DFT-r2SCAN predicts that Si₂CGe(100) (space group Pmn2₁) (t_film = 5.0 Å) has an electronic density of states near the Fermi level (within about 0.2 eV) of 0.412 states/eV per atom. DFT-PBEsol gives fcc calcium(110) (t_film = 5.8 Å) a ⟨dNN⟩ of 3.727 Å, a height difference between the highest and lowest nuclei in the film of 3.687 Å and a separation of the closest pair of atoms of 3.687 Å. DFT-PBE predicts that Al4Sb3N (space group P-43m) has a theoretical electronic band gap of 0.00 eV. DFT-PBEsol predicts that Ni₂In₃(0001) (space group P-3m1) (t_film = 16.1 Å) has an electronic density of states near the Fermi level (within about 0.2 eV) of 0.410 states/eV per atom. DFT-PBEsol gives a neutral H interstitial in GeSi5N8 (space group R-3m) (28-atom cell, from the pure elements) an E_f of 2.93 eV. DFT-PBEsol gives the (001) facet of sodium hexafluoroarsenate (NaAsF₆) (space group Fm-3m) (t_film = 8.1 Å) a theoretical minimum direct band gap of 5.284 eV. DFT-PBEsol predicts that the (100) surface of NbPSe (space group Immm) (5.1 Å film) has an electronic density of states near the Fermi level (within about 0.2 eV) of 0.683 states/eV per atom. r²SCAN+D3(BJ) gives bismuth sulfide (Bi₂S₃) (space group R-3m) a cell volume per atom of 26.1 Å³/atom. In experiments on Bi2S3 (Pnma), the volume is 25.36 Å³/atom (diffraction).